Computed values

When Li2SrO2 in P-3m1, #164 is calculated with GGA-PBEsol, the lattice constant a is 3.483 Å, the unit-cell parameter c is 5.621 Å, the calculated density is 3.755 g cm⁻³, the mean NN distance is 2.032 Å and the average distance from Li to its 7 nearest neighbors is 2.192 Å.
We ran HSE on Ba4SbBr5 in Immm, #71 and found that its calculated Eg is 2.00 eV.
We ran MACE-MPA-0 (machine-learned potential) on Be3Mg3S5Te in P3m1, #156 and found that its shear modulus (VRH average) is 24.96 GPa, its aggregate Young's modulus Y (VRH) is 66.21 GPa, its elastic stiffness constant C11 is 97.81 GPa, its elastic stiffness constant C12 is 45.34 GPa, its elastic stiffness constant C13 is 37.96 GPa and its elastic stiffness constant C33 is 138.7 GPa.
When MnPt5 in Cmmm is calculated with HSEsol, the mean density of states in a window of roughly ±0.2 eV centred on EF is 0.457 states/eV per atom, the spin polarization P close to the Fermi level is 16.18 % and the largest local magnetic moment (spin contribution) is 4.305 μB.
We ran rigid-ion Morse (force field) on h-BN-type magnesium oxide and found that its volume per atom is 11.3 A^3/atom. As measured, MgO (Fm-3m) has a volume of 9.28 Å³/atom (77 K, diffraction).
When NbIr4 in I4/m, #87 is calculated with MS1, the volume per atom is 14.5 A^3/atom.
We ran r²SCAN on TaNb2Si6 in C222 and found that its ρ(300 K) is 31.1 μΩ cm.
When Hf2GeN4 in I-42d, #122 is calculated with r²SCAN, the volume per atom is 12.7 A^3/atom.
When HfSn2S6 in R-3, #148 is calculated with HSE06+D3(BJ), the minimum optical phonon frequency ω_min at the Γ point (imaginary modes negative) is 37.20 1/cm.
We ran HISS on TiMo2Al9 in Fmmm, #69 and found that its minimum optical phonon frequency ω_min at the Γ point (imaginary modes negative) is 131.6 1/cm.
We ran GGA-PBEsol on tetracobalt nitride in Pm-3m, #221 (+1.6% biaxial strain in the (001) plane) and found that its minimum optical phonon frequency ω_min at the Γ point (imaginary modes negative) is 91.91 1/cm.
We ran HSE on MgZr2Ga in P4/mmm, #123 and found that its K0 is 91 GPa.
When MgZn3STe3 in R3m, #160 is calculated with PET-MAD-S 1.6 (machine-learned potential), the elastic stiffness constant C44 is 18.20 GPa, the Poisson's ratio from the Hill-averaged bulk and shear moduli is 0.307, the polycrystalline P-wave velocity is 3.976 km s⁻¹, the transverse elastic wave velocity in the polycrystal is 2.098 km s⁻¹ and the Debye temperature derived from elastic moduli is 232.3 K.
When Sr2MnZnO2Te2 in Cm, #8 is calculated with LDA+U, the largest local magnetic moment (spin contribution) is 4.419 μB.
We ran DD-RSH-CAM+SOC on AsScSeTe2 in R-3m and found that its calculated Eg (direct) is 0.284 eV.
When SrPbSn2O6 in R3 (+1.6% uniaxial strain along [0001]) is calculated with HSE, the calculated Eg (direct) is 3.953 eV.
We ran PET-OMAD-S (machine-learned potential) on MgBeGe2As4 in I-4, #82 and found that its shear modulus (VRH average) is 30.49 GPa, its aggregate Young's modulus Y (VRH) is 78.47 GPa, its elastic stiffness constant C11 is 87.97 GPa, its elastic stiffness constant C12 is 47.80 GPa, its elastic stiffness constant C13 is 47.59 GPa and its elastic stiffness constant C33 is 90.55 GPa.
We ran GGA-PBEsol on Ag2In2SeTe3 in C2, #5 and found that its shear modulus (VRH average) is 14.30 GPa, its aggregate Young's modulus Y (VRH) is 38.91 GPa, its Poisson's ratio from the Hill-averaged bulk and shear moduli is 0.360, its polycrystalline P-wave velocity is 3.310 km s⁻¹, its transverse elastic wave velocity in the polycrystal is 1.547 km s⁻¹ and its Debye temperature derived from elastic moduli is 164.2 K.
We ran HSE06+D3 on AuBr3 in P-1 (at 4.5 GPa) and found that its volume per atom is 25.8 A^3/atom. In experiments on AuBr3 (P21/c) at ambient pressure, the volume is 30.66 Å³/atom (diffraction).
We ran r²SCAN on Sr2La2Ag2SeS5 in Cm, #8 and found that its average distance from Se to its 2 nearest neighbors is 2.999 Å and its average distance from S to its 2 nearest neighbors is 2.755 Å.
We ran MS2 on Be4IrIn in F-43m, #216 and found that its volume per atom is 10.6 A^3/atom.
When FePdCu2 in P4mm, #99 (-2% uniaxial strain along [100]) is calculated with DFT-LDA, the mean density of states in a window of roughly ±0.2 eV centred on EF is 0.642 states/eV per atom, the mean magnitude of the group velocity on the Fermi surface is 4.095 10⁵ m/s, the spin polarization P close to the Fermi level is -44.79 % and the largest local magnetic moment (spin contribution) is 2.637 μB.
When Ga3Al2P4N in R3m is calculated with GGA-PBEsol (remark: without LO-TO splitting), the highest-frequency Γ mode without LO–TO splitting is 584 1/cm.
When Zr2ZnN in P63/mmc, #194 is calculated with GGA-PBEsol, the mean density of states in a window of roughly ±0.2 eV centred on EF is 0.474 states/eV per atom.
We ran optB86b-vdW on MgVRh2 in P4/mmm, #123 and found that its mean density of states in a window of roughly ±0.2 eV centred on EF is 1.008 states/eV per atom and its mean magnitude of the group velocity on the Fermi surface is 3.272 10⁵ m/s.
We ran HSE on CuLi in Pm-3m, #221 (on the lattice of PdLi) and found that its calculated Eg is 0.00 eV.
We ran HSE on Cd3ZnSe3Te in Pm, #6 (-1.6% biaxial strain in the (010) plane) and found that its lattice constant a is 6.978 Å, its unit cell dimension b is 4.420 Å, its unit-cell parameter c is 7.395 Å, its calculated density is 5.585 g cm⁻³, its mean NN distance is 2.575 Å and its shortest Cd–X distance (X in the first shell) is 2.642 Å.
When CaCu2Au3 in P6/mmm, #191 is calculated with vdW-DF2, the volume per atom is 21.2 A^3/atom.
When GeSi2 in I-4m2, #119 (-3% biaxial strain in the (001) plane) is calculated with Tersoff (force field), the volume per atom is 20.2 A^3/atom.
When MgWRh2 in P4/mmm is calculated with LDA (VWN), the mean density of states in a window of roughly ±0.2 eV centred on EF is 0.606 states/eV per atom and the mean magnitude of the group velocity on the Fermi surface is 5.613 10⁵ m/s.
We ran HSE on Sn2GeSi in P-6m2, #187 and found that its calculated Eg is 0.40 eV.
When LaScCu2O4 in P-3m1, #164 is calculated with SevenNet-l3i5+D3(BJ) (machine-learned potential), the minimum optical phonon frequency ω_min at the Γ point (imaginary modes negative) is 29.25 1/cm.